Calculated properties

Calculations on Au2HgSiTe4 (No. 121) with DFT-PBEsol yield a lowest q = 0 optical phonon frequency ν_opt (minus sign if imaginary) of 15.79 1/cm.
With DFT-r2SCAN, we obtain for LiPtScSi (No. 216) ((001)-plane biaxial strain: -1%) a density ρ of 7.811 g/cm^3, a mean nearest-neighbour distance of 2.668 angstrom, a d_min(Si–first shell) of 2.668 angstrom, a maximum first-shell Si–neighbour separation r_max of 2.668 angstrom and a lattice strain perpendicular to the (001) planes of 1.123 %.
With DFT-HSE06, we obtain for AuNSr2 (No. 166) a calculated direct gap Eg,dir of 1.361 eV.
Calculations on Ba3Se5Si (No. 140) with DFT-r2SCAN yield a calculated direct gap Eg,dir of 2.051 eV. In the lab, Ba3Se5Si (orthorhombic, Pnma) shows a band gap of 2.58 eV.
With DFT (LDA), we obtain for AlAs3Ga3P (No. 25) (ε = +1.5% along [010], all other strain components zero) a strain energy of 2.178 meV atom⁻¹ and a longitudinal stress in uniaxial tension (+) or compression (−) of 2.158 GPa.
Calculations on beryllium arsenide (No. 194) with DFT-r2SCAN yield a volume of 15.3 Å³ per atom.
With optB88-vdW, we obtain for Al5P3Sb2 (No. 160) a hole effective mass (harmonic mean over directions) of 0.261 m₀.
With MACE-MPA-0 (machine-learned potential), we obtain for InLa2NaTe4 (No. 10) a K0 of 26 GPa.
Calculations on HgIn2O6Zn2 (No. 160) with DFT-r2SCAN yield an E_form of -1.39 eV atom⁻¹.
Calculations on N3Ta4 (No. 139) with r²SCAN+SOC yield an electronic density of states near the Fermi level (within about 0.2 eV) of 0.270 states/eV per atom.
With PET-MAD-S 1.6 (machine-learned potential), we obtain for AlIn2NSb2 (No. 156) (remark: without LO-TO splitting) a maximum zone-center phonon frequency (no LO-TO splitting) of 693 1/cm.
Calculations on Al5N2P3 (R3m) with PET-OMat-S (machine-learned potential) yield a modulus of rigidity (Hill average) of 51.64 GPa, a VRH Young's modulus of 132.2 GPa, a C11 of 163.2 GPa, a C12 of 55.49 GPa, a C13 of 59.97 GPa and a C33 of 241.1 GPa.
With DFT-HSE06, we obtain for ClMgO6Tl (No. 149) (remark: without LO-TO splitting) a maximum zone-center phonon frequency (no LO-TO splitting) of 734 1/cm.
Calculations on FGaS (No. 160) (at p = 4 GPa) with CHGNet 0.3.0+D3(BJ) (machine-learned potential) yield a lowest q = 0 optical phonon frequency ν_opt (minus sign if imaginary) of 133.9 1/cm.
Calculations on Br6IrLiRb2 (No. 164) (constrained to the Cs2LiIrBr6 lattice) with DFT-PBEsol yield a lowest q = 0 optical phonon frequency ν_opt (minus sign if imaginary) of 12.83 1/cm, an average electronic part of the relative permittivity of 3.480, a long-wavelength index of refraction (isotropic average) of 1.865 and an extraordinary minus ordinary refractive index of -0.006.
Calculations on molybdenum diphosphide (No. 12) with DFT-PBEsol yield a K0 of 196 GPa. Measurements on MoP2 (Cmc21) find a bulk modulus of 238 GPa (equation-of-state fit to compression data).